First-principles data

Within r2SCAN, a slab model of the (001) surface of RhNbO4 (about 13 Å thick (on the ordered crystal's own axes)) is found to have an E_vac − E_CBM of 5.5 eV.

A slab model of the (11-20) surface of SrCu (about 8 Å thick, with Li for the outermost Cu) was studied in HSE06, where its work function equals 2.9 eV.

Within HSE06+D3(BJ), InGa3TeS3 (P3m1) is found to have a computed widest band gap in the vicinity of the Fermi level of 1.154 eV and a computed E_LUMO − E_HOMO of 1.154 eV.

Within r2SCAN+rVV10, Se substituting for S in LuSBr (Pmmn) (1 in 8) is found to have a ΔE_sub of 0.6 eV.

Within r2SCAN+rVV10, NiAuSn6 (10-10) (R-3) (5.5 Å film) (remark: doubtful) is found to have a DOS within ~0.2 eV of EF of 0.406 states/eV per atom.

Within r2SCAN+SOC, Sc3Ru2Al (110) (P4/mmm) (6.9 Å film) is found to have a work function of 4.2 eV.

Within HSEsol, MoFe2Pt3 (P4/mmm) is found to have a DOS within ~0.2 eV of EF of 0.419 states/eV per atom, a spin polarisation near the Fermi level of -24.24 % and a highest spin magnetic moment among all atomic sites of 3.465 μ_B.

Within r2SCAN-L, a neutral In monovacancy (next to 5 Pd and 3 Pt) in PtPd3In4 (R-3m) (32-atom cell) is found to have a DOS within ~0.4 eV of EF of 0.358 states/eV per atom.

A neutral Hf monovacancy (site 1 of 3) in Hf3TaAl2C2 (P3m1) (32-atom cell) was studied in optB86b-vdW, where its DOS within ~0.4 eV of EF equals 0.378 states/eV per atom.

Within PET-OMAD-S (machine-learned potential), Pd8Al7Ir (P1) (middle pair) (remark: doubtful: the cell, or its vacuum, may be too small for this result) is found to have an energy of the pair relative to the two isolated defects of 0.050 eV.

HfPtSi (010) (P21/m) (7.8 Å film) was studied in HSE06, where its DOS within ~0.2 eV of EF equals 0.413 states/eV per atom.

Zr incorporated on the Ca sublattice in CaCu2O3 (Pmmn) (1 in 8) was studied in r2SCAN, where its DOS within ~0.4 eV of EF equals 0.301 states/eV per atom.

Ba4SrAu (P21/m) was studied in r2SCAN, where its formation enthalpy equals -0.2 eV per atom.

C15 TiCo2 (Fd-3m) was studied in PBEsol, where its a-axis length equals 6.553 Å. When TiCo2 (Fd-3m) is measured, a = 6.704 Å (cubic).

TiTa2 (I4/mmm) was studied in r2SCAN, where its DOS within ~0.4 eV of EF equals 1.556 states/eV per atom.

Within r2SCAN+rVV10, a neutral H interstitial in WMo2VTe8 (P-6m2) (36-atom cell) is found to have a total spin moment ms of the cell of 2 μ_B and a highest spin magnetic moment among all atomic sites of 0.697 μ_B.

Within PBEsol, Ca2Ni4ZnP3 (P-4m2) is found to have a DOS within ~0.4 eV of EF of 0.529 states/eV per atom.

A neutral Al monovacancy in Ga3AlSe2S2 (P3m1) (32-atom cell) was studied in r2SCAN+D3(BJ) (remark: doubtful), where its total spin moment ms of the cell equals 1 μ_B.

Within HSE03, Na2GaBO4 (I-4) is found to have a computed electronic band gap of 5.4 eV.

Within HSE06, HfTiAsP (P-3m1) is found to have a DOS within ~0.2 eV of EF of 0.210 states/eV per atom.

Within r2SCAN, Ba3HfZrO7 (Cmcm) (remark: doubtful) is found to have a hole eff. mass (directional harmonic avg.) of 1.478 m₀.

Within PBEsol, CdZn3O4 (Pm) is found to have a computed widest band gap in the vicinity of the Fermi level of 0.230 eV and a computed E_LUMO − E_HOMO of 0.230 eV. In the lab, CdZn3O4 (alloy, P63mc) shows a band gap of 2.46 eV (film, near-band-edge luminescence).

Within HSE12, a slab model of the (110) surface of Fr2Se (about 15 Å thick, with Rb for the outermost Fr) is found to have a VBM depth below vacuum of 4.0 eV.

Within HSE06+D3(BJ), Cd incorporated on the In sublattice in InGaSe3 (P21/m) (1 in 8) (remark: doubtful: the k-mesh, or the interpolation on it, may be too coarse) is found to have a computed widest band gap in the vicinity of the Fermi level of 1.367 eV.